First-principles data

clausthalite (PbSe) by revPBE+D3 -> incompressibility 52 GPa [observed: bulk modulus = 47.9 GPa (rock salt, 298 K, high-pressure neutron powder diffraction)]
cubic NbN (Fm3̄m) by optB86b-vdW -> incompressibility 322 GPa [observed: bulk modulus = 348 GPa]
wurtzite GaN (P6₃mc) by r²SCAN -> incompressibility 189 GPa [observed: bulk modulus = 188 GPa (hexagonal)]
rhombohedral GdFe₃B₄O₁₂ (R32) by BEEF-vdW -> incompressibility 150 GPa
Mn3Al2Si3O12 (Ia-3d) by vdW-DF-cx -> incompressibility 168 GPa [observed: bulk modulus = 178.8 GPa (spessartite, garnet, single crystal, 298 K, adiabatic, 95 mol% spessartite)]
pyrite FeS₂ (Pa3̄) by r²SCAN -> incompressibility 148 GPa [observed: bulk modulus = 147.9 GPa (pyrite, from elastic constants)]
TlCl (Pm-3m) by r²SCAN -> incompressibility 28 GPa [observed: bulk modulus = 24.04 GPa (CsCl type, single crystal, 300 K, adiabatic, ultrasonic pulse)]
geikielite (TiMgO₃) by r2SCAN+D4, under hydrostatic pressure -> incompressibility 179 GPa [observed: bulk modulus = 161 GPa (single crystal, high-pressure single-crystal X-ray diffraction)]
SrGeO3 (Pm-3m) by PBE+D3 -> incompressibility 170 GPa [observed: bulk modulus = 194 GPa (powder X-ray diffraction in a diamond anvil cell)]
cubic RbBH₄ (F4̄3m) by rev-vdW-DF2 -> incompressibility 15 GPa [observed: RbBH4 (Fm-3m): bulk modulus = 14.5 GPa]
cubic Co₃O₄ by DFT-LDA -> incompressibility 255 GPa [observed: bulk modulus = 190.5 GPa (polycrystal, 295 K, resonant ultrasound spectroscopy)]
orthorhombic FeOCl (Pmmn) by r2SCAN0, Reuss's bound, as under hydrostatic pressure -> incompressibility 14 GPa [observed: bulk modulus = 45 GPa (FeOCl type, 6 K, XRD equation of state)]
rhombohedral FeBiO₃ by r2SCANh, Reuss's bound, as under hydrostatic pressure -> incompressibility 102 GPa [observed: bulk modulus = 100 GPa (powder, synchrotron XRD in a diamond anvil cell at room temperature)]
orthorhombic MgBaF₄ (Cmc2₁) by optB86b-vdW, Reuss's bound, as under hydrostatic pressure -> incompressibility 56 GPa [observed: bulk modulus = 60.65 GPa (orthorhombic, 293 K, adiabatic, Hill average of single-crystal constants, ultrasonic pulse)]
chalcopyrite GaCuTe₂ (I4̄2d) by vdW-DF2 -> incompressibility 36 GPa [observed: bulk modulus = 51.5 GPa (from speeds of sound)]
spinel CdCr2Se4 (Fd-3m) by BEEF-vdW -> incompressibility 60 GPa [observed: bulk modulus = 81 GPa (powder, 300 K, synchrotron XRD in helium)]
V (Im-3m) by LAK -> incompressibility 134 GPa [observed: bulk modulus = 161.9 GPa (298 K)]
barite (BaSO₄) by r2SCAN0 -> incompressibility 60 GPa [observed: bulk modulus = 58.2 GPa (barite, single crystal, 298 K, adiabatic)]
cubic Y2O3 (Ia-3) by GGA-PBEsol -> incompressibility 149 GPa [observed: bulk modulus = 146 GPa (powder, equation of state)]
jacobsite (Fe₂MnO₄) by rev-vdW-DF2 -> incompressibility 158 GPa [observed: bulk modulus = 185 GPa (spinel)]
211 MAX phase AlV₂C by rev-vdW-DF2 -> incompressibility 177 GPa [observed: bulk modulus = 152 GPa (polycrystal, ultrasonic speeds of sound)]
β-GaS by rVV10 -> incompressibility 36 GPa [observed: bulk modulus = 37 GPa]
fcc Ag by PBEsol, Reuss's bound at 300 K, on the crystal relaxed again in that -> incompressibility 110 GPa [observed: bulk modulus = 104 GPa (fcc)]
orthorhombic Fe₄O₅ (Cmcm) by GGA-PBE -> incompressibility 174 GPa [observed: bulk modulus = 188 GPa (high-pressure Fe4O5, powder, 300 K, synchrotron XRD in diamond-anvil cell)]